Ni3N (P6322): calculated and measured properties

### Lattice constant c
| source | value | notes |
|---|---|---|
| DFT-r2SCAN | 4.24 Å | calculated |
| DFT-PBEsol | 4.241 Å | calculated |
| DFT-PBE | 4.299 Å | calculated |
| measured | 4.31 Å | - |
| measured | 4.306 Å | - |
| measured | 4.3 Å | hexagonal, recovered from 20 GPa and 2000 K, electron diffraction |
| measured | 4.325 Å | powder X-ray diffraction |

### Lattice constant a
| source | value | notes |
|---|---|---|
| DFT-PBE | 4.612 Å | calculated |
| DFT-PBEsol | 4.549 Å | calculated |
| DFT-r2SCAN | 4.573 Å | calculated |
| measured | 4.622 Å | - |
| measured | 4.616 Å | hexagonal |